The Br_N defect (site 1 of 2) in orthorhombic zinc silicon nitride (x_Br = 12.5%) was studied in HSE06 (remark: doubtful: the cells may differ in a second way, such as a distortion that only some of them made, so their differences needn't come from the stated change), where its mean dopant-site bond length (CN = 2) equals 2.364 Å.

The Ge_V defect in A15 AuV3 (1 in every 24 substituted) was studied in PBEsol, where its substitution energy E_sub equals -0.13 eV.

Zr12C6AsP2Se3 [P-62m] was studied in r2SCAN, where its average volume per atom equals 16.3 Å^3/atom.

Within HSE06, the neutral Hf_Cu defect in HfCuKS3 [Cmcm] (relative to the pure elements, supercell of 36 atoms) (remark: doubtful: it includes the strain energy of another functional's geometry) is found to have an energy of formation of 1.16 eV.

Within vdW-DF3-opt1, Sc5As4Se [Immm] is found to have an electronic DOS in a window of about ±0.4 eV centered on the Fermi energy of 0.242 states/eV per atom.

The Cr_Al defect in 413 MAX phase AlTi4N3 (x_Cr = 12.5%) was studied in PBEsol, where its theoretical highest occupied to lowest unoccupied eigenvalue gap equals 0.000 eV.

Within PBEsol, the neutral Cu_In defect in InCu2ScO4 [R-3m] (supercell size: 32 atoms) (remark: doubtful) is found to have a total magnetization of the cell of 1.999 μ_B.

Within PBEsol, the As_Mg defect in cubic magnesium germanide (1 in every 32 substituted) (remark: doubtful) is found to have a total magnetization of the cell of 0.205 μ_B and a largest local spin magnetic moment μ_spin of 0.033 μ_B.

A neutral Te interstitial in Ga8Te3SeS4 [P1] (32-atom cell, from the pure elements) was studied in HSE06+D3(BJ) (remark: doubtful: it includes the strain energy of another functional's geometry), where its energy of formation equals 1.57 eV.

The (311) surface of L12 Pt3In [Pm-3m] (4.8 Å film) was studied in r2SCAN, where its γ_surf equals 1.69 J/m2.

Ba2Ga2Al2Se5S3 [P1] was studied in r2SCAN+D3(BJ) (remark: doubtful: it includes the strain energy of another functional's geometry), where its E_f equals -1.47 eV/atom.

Within HSE06, the Te_S defect (site 1 of 2) in Sc4S3 [Cmmm] (1 in every 12 substituted) is found to have an electronic DOS in a window of about ±0.4 eV centered on the Fermi energy of 0.438 states/eV per atom.

CdMgSSe [Pmn21] was studied in r2SCAN, where its average volume per atom equals 25.6 Å^3/atom.

The In_Ga defect (next to 1 As and 3 P) in Ga3P2As [P63mc] (1 in every 24 substituted) was studied in r2SCAN, where its lattice parameter a equals 3.906 Å, its unit cell dimension c equals 19.33 Å, its mean dopant-site bond length (CN = 4) equals 2.524 Å and its volumetric strain based on volume per atom equals 1.045 %.

Within r2SCAN-L, the (110) facet of Ga2AgPd8 [C2/m] (11.4 Å thick layer) is found to have a work function Φ of 4.52 eV.

Within HISS, the (100) facet of Sn2Zn2Eu [P4/nmm] (9.1 Å thick layer) (remark: doubtful: it includes the strain energy of another functional's geometry) is found to have a γ_surf of 0.62 J/m2.

The neutral V_Pt defect (site 3 of 7) in In5Pt11 [P2/m] (supercell of 32 atoms, under platinum-rich conditions) was studied in PBEsol, where its energy of formation equals 1.16 eV.

Sn4Ni [P4/nbm] was studied in HSE03, where its theoretical E_gap equals 0.00 eV.

The neutral V_N defect (next to 2 Al, 2 In and 2 Sc) in AlIn2Sc4N7 [C2/m] (supercell size: 42 atoms) was studied in r2SCAN, where its average outward relaxation of the first-neighbor shell around the defect equals 0.071 Å and its largest displacement of a host atom equals 0.209 Å.

CaAu2GaAl [P4/nmm] was studied in r2SCAN, where its lattice parameter a equals 4.346 Å and its unit cell dimension c equals 10.68 Å.

The (111) facet of Zn3Pd [Pm-3m] (4.4 Å thick layer) was studied in r2SCAN (remark: doubtful), where its electronic DOS in a window of about ±0.2 eV centered on the Fermi energy equals 0.436 states/eV per atom.

Within PBEsol, Sr4Ca3Zn2 [C2/m] is found to have a B0 of 17 GPa.

The K_Ba defect (9-fold site) in Pt2SrBa3O9 [P-3m1] (1 in every 6 substituted) was studied in vdW-DF-cx (remark: doubtful: it includes the strain energy of another functional's geometry), where its substitution energy E_sub equals 4.04 eV.

Within PBEsol, Mo3Mg2O8 [P63mc] (remark: doubtful: this method may have relaxed the cell to another structure than the given one) is found to have a lattice parameter a of 5.745 Å and a unit cell dimension c of 10.33 Å. In the lab, it shows a = 5.763, c = 9.877 Å (293 K, diffraction).